Computed values

- K4Cu3Cl8 (Cmmm): r²SCAN+rVV10 density 2.62 g/cm³, cohesive energy 3.31 eV/atom
- CsNbF₆ (R-3): PBE0 calculated least direct gap 8.57 eV, density 3.49 g/cm³, energy above competing phases -42 meV/atom
- Na₄MgSi₂Se₆ (C2): r²SCAN net magnetic moment 0.00 μB/atom
- CoCr₂Se₄ (Fd-3m): r²SCAN bipolar splitting 0.20 eV
- K3P (P63cm): LAK volume 34.1 Å³/atom
- Zr₂Ni₆Zn (C2/m): r²SCAN formation energy -0.40 eV/atom
- Na₂LiBe₃As₃ (R3m): r²SCAN+rVV10 shear modulus 30 GPa, Young's modulus 74 GPa
- Ni2P (P-62m): GGA-PBE volume 11.2 Å³/atom; vs expt.: volume = 11.17 Å³/atom (diffraction)
- RbCuO (I4/mmm): r²SCAN+rVV10 formation energy -1.07 eV/atom
- Y₃BiS₆ (C2/m): HSE calculated least direct gap 2.51 eV
- Mn2IrPt2Cu3 (P4/mmm): r²SCAN formation energy -0.34 eV/atom
- La2SeS2 (P-3m1): r²SCAN formation energy -2.45 eV/atom
- Co₂TaGa (Fm-3m): GGA-PBE density 11.59 g/cm³, energy above competing phases -71 meV/atom, cohesive energy 5.55 eV/atom, states at Fermi level 0.22 per eV per atom
- RbSr2Nb3O10 (P4/mmm): HSE calculated band gap 2.91 eV
- BaYMn2O6 (C2/m): r²SCAN largest atomic moment 2.97 μB, magnetisation 0.71 T, size of the spin polarisation at Fermi level 100 %, lead of parallel spins over the best other order 23 meV per magnetic atom
- Li2Mn3Te4 (C2/m): r²SCAN+rVV10 formation energy -0.75 eV/atom
- AgScS₂ (R3m), no spin: r²SCAN density 4.21 g/cm³, cohesive energy 4.61 eV/atom
- KGeO(PO₄) (Pna2₁): r²SCAN net magnetic moment 0.00 μB/atom
- KTcP (P4/nmm): r²SCAN+rVV10 volume 26.9 Å³/atom
- CsCl-type LaHg (Pm-3m), no spin: r²SCAN formation energy -0.57 eV/atom
- AgS2 (Pnnm): GGA-PBE formation energy -0.01 eV/atom
- NaPdTiCl₇ (P-1), no spin: r²SCAN+U calculated band gap 1.90 eV
- (HNO3)2(Cl2) (P21/c): r²SCAN+D4 volume 14.8 Å³/atom
- NaAcTeF₂ (R-3m): HSE volume 22.4 Å³/atom
- FeOF (Pbca): r²SCAN+U density 4.30 g/cm³, energy above competing phases 55 meV/atom; vs expt.: FeOF (rutile, P42/mnm): density = 4.53 g/cm³ (directly observed density)
- Li₃Mo₂N₄ (P3m1): r²SCAN net magnetic moment 0.00 μB/atom
- CsTl4I5 (Cmcm): GGA-PBE net magnetic moment 0.00 μB/atom
- Tl₂Zr(BO₃)₂ (P6₃): r²SCAN+rVV10 volume 15.1 Å³/atom
- FeB₂O₄ (P-1): r²SCAN+U volume 8.1 Å³/atom
- CaBe₂O₃ (Cmc2₁): r²SCAN density 3.24 g/cm³, energy above competing phases 48 meV/atom, cohesive energy 6.04 eV/atom
- K₂MoBr₄F₂ (I4/mmm): r²SCAN+rVV10 calculated band gap 0.40 eV
- ScWB4 (Cmmm), no spin: r²SCAN bulk modulus 262 GPa